Calculated properties

With PET-OMAD-S (machine-learned potential), we obtain for Sc₇GaN₈ (Cmmm, orthorhombic) (remark: without LO-TO splitting) a top zone-centre optical mode of 654 1/cm.

Calculations on HfNbTiN₃ (Imm2, orthorhombic) with PET-OMat-S (machine-learned potential) (remark: without LO-TO splitting) yield a top zone-centre optical mode of 589 1/cm.

With r2SCAN+rVV10, we obtain for nickel bromide (R3̄m, rhombohedral) (+2.4% (0001) biaxial strain, out-of-plane dimension fixed) (remark: without LO-TO splitting) a top zone-centre optical mode of 213 1/cm.

With PET-MAD-S 1.6 (machine-learned potential), we obtain for SnSiGe₂ (I4̄2d, tetragonal) ([001] axis strained by +2%, remaining dimensions unchanged) (remark: without LO-TO splitting) a top zone-centre optical mode of 372 1/cm.

With SevenNet-0 (machine-learned potential), we obtain for PTaO₄ (Cmmm, orthorhombic) (remark: without LO-TO splitting) a top zone-centre optical mode of 872 1/cm.

Calculations on AgIrCo2 (P4/mmm) with GGA-PBEsol (remark: without LO-TO splitting) yield a top zone-centre optical mode of 243 1/cm.

Calculations on Cd₂AsBr (P3m1, trigonal) with GGA-PBEsol (remark: without LO-TO splitting) yield a top zone-centre optical mode of 210 1/cm.

Calculations on RbZnCO₃F (P6̄m2, hexagonal) with LDA (remark: without LO-TO splitting) yield a top zone-centre optical mode of 1525 1/cm.

Calculations on hexagonal rhenium diboride (uniaxial strain ε = -2% along [11̄00]) with r²SCAN (remark: without LO-TO splitting) yield a top zone-centre optical mode of 807 1/cm.

Calculations on Hf3Si3N8 (P-6) with PET-OMAD-S (machine-learned potential) (remark: without LO-TO splitting) yield a top zone-centre optical mode of 956 1/cm.

With PET-MAD-S 1.6+D3(BJ) (machine-learned potential), we obtain for 1T-hafnium disulfide (P3̄m1, trigonal) (-3% equibiaxial strain in (0001)) (remark: without LO-TO splitting) a top zone-centre optical mode of 337 1/cm. Measurements on unstrained HfS2 (1T, P-3m1) find a highest zone-centre phonon of 337.4 cm⁻¹ (single crystal, 300 K, Raman scattering).

With GFN1-xTB (tight binding), we obtain for TiZr₂TaSe₈ (C2/m, monoclinic) (remark: doubtful: it relaxed to a cell whose proportions differ from the given one's by over 8%; without LO-TO splitting) a top zone-centre optical mode of 257 1/cm.